Calculated properties

r2SCAN+D3(BJ) predicts that orthorhombic Sb2Se3 (Pnma) (-2% biaxial strain in the (010) plane) has a calculated band gap of 1.00 eV. Experiment gives unstrained Sb2Se3 (orthorhombic, Pnma) a band gap of 1.2 eV (0 K, approximate).

DFT (PBEsol) predicts that the Sc-Rh-Cu-Al compound ScRhCuAl (F-43m) has a volume of 14.6 Å³/atom.

r2SCAN+SOC predicts that IrO2 (P42/mnm) (-1% uniaxial strain along [100]) has a volume of 10.6 Å³/atom. In experiments on unstrained IrO2 (P42/mnm), the volume is 10.68 Å³/atom (diffraction).

PET-OMat-S (machine-learned potential) predicts that the Mn-Ni compound Mn3Ni2 (Immm) has a shear modulus (Hill average) of 79.27 GPa, a Young's modulus (Hill average) of 204.0 GPa, a Poisson's ratio (Hill average) of 0.287, a longitudinal speed of sound in a polycrystal of 5.572 km/s, a transverse speed of sound in a polycrystal of 3.045 km/s and an elastic Debye temperature of 455.1 K.

WC predicts that In3Al2As2Sb3 (Imm2) (remark: doubtful: it includes the strain energy of another functional's geometry) has a formation energy of -0.14 eV/atom.

DFT (r2SCAN) predicts that Si3N (P6322) (remark: without LO-TO splitting) has a highest zone-center phonon frequency of 380 cm-1.

DFT (PBEsol) gives the Cd-Pt-Ni-Zn compound CdPtNiZn (I-4m2) (remark: without LO-TO splitting) a highest zone-center phonon frequency of 211 cm-1.

rVV10 gives silver gold sulfide (AgAuS2) (C2/m) a formation energy of -0.14 eV/atom.

DFT (r2SCAN) predicts that rock-salt indium(III) phosphide (Fm-3m) (-0.5% isotropic strain within the (110) plane) has a density of 5.872 g/cm³, a mean distance to the nearest neighbour of 2.734 Å, a shortest distance from P to its first shell of neighbours of 2.734 Å, a longest distance from P to its first shell of neighbours of 2.746 Å and a strain normal to the (110) plane of 0.377 %. In the lab, unstrained InP (F-43m) shows a density of 4.8 g/cm³ (given as specific gravity).

HISS gives Cd5SSeTe3 (Cm) a volume of 31.3 Å³/atom.

DFT (r2SCAN) gives Cd2Mg4S5Se (R3m) a hole mass (harmonic mean over directions) of 0.673 m_e.

DFT (r2SCAN) predicts that TaMoCo6 (P-6m2) has a volume of 11.4 Å³/atom.

DFT (r2SCAN) gives yttrium scandium gallium nitride (Y3Sc2GaN6) (C2/m) a formation energy of -1.63 eV/atom.

r2SCAN+SOC predicts that MoW2RuCN (Imm2) has a density of states within about 0.4 eV of the Fermi level of 0.556 states/eV per atom and an energy of mixing from Mo3RuCN and W3RuCN in the Imm2 structure of 7.453 meV/atom.

optB86b-vdW gives rubidium gold iodide (RbAuI2) (P63/mmc) a formation energy of -0.90 eV/atom.

DFT (r2SCAN) predicts that Fe5Ga (Cmmm) has a longest distance from Ga to its first shell of neighbours of 3.066 Å.